Computed values

- monoclinic BBiO₅Ti [P2₁/c]: HSE06 calculated E_gap 4.05 eV
- delafossite AgInO₂: HSE06 calculated smallest direct gap 2.56 eV [observed: smallest direct gap = 3.0 eV (3-layer polytype, powder, diffuse reflectance)]
- monoclinic C₂O₄Tl₂ [P2₁/c]: r2SCAN+rVV10 (remark: without LO-TO splitting) highest Γ-point phonon frequency 1586 cm^-1
- trigonal BFO₃Pb₂ [P321], wavelength: 1064: crystal optics for second-harmonic generation (r2SCAN+rVV10's bands, shifted to HSE06's gap) optical anisotropy Δn (1064 nm) 0.018